Calculations on Ge3Si (space group Cmcm) with rev-vdW-DF2 yield a calculated gap between filled and empty levels of 0.186 eV.
With PBEsol, we obtain for monoclinic Cd4HgS4Te (space group Cm) a calculated gap between filled and empty levels of 0.104 eV.
Measurements on undoped ZrSe2 (P-3m1) find a band gap of 1.18 eV. With LDA, we obtain for tellurium at the selenium position (site 2 of 2) in hexagonal zirconium diselenide (ZrSe2) (space group P63mc) (1 out of 16) a calculated gap between filled and empty levels of 0.194 eV and a calculated widest gap near the Fermi level of 0.224 eV.
With PBEsol, we obtain for tetragonal Ga4NAs2Sb (space group I-4) a calculated gap between filled and empty levels of 0.000 eV.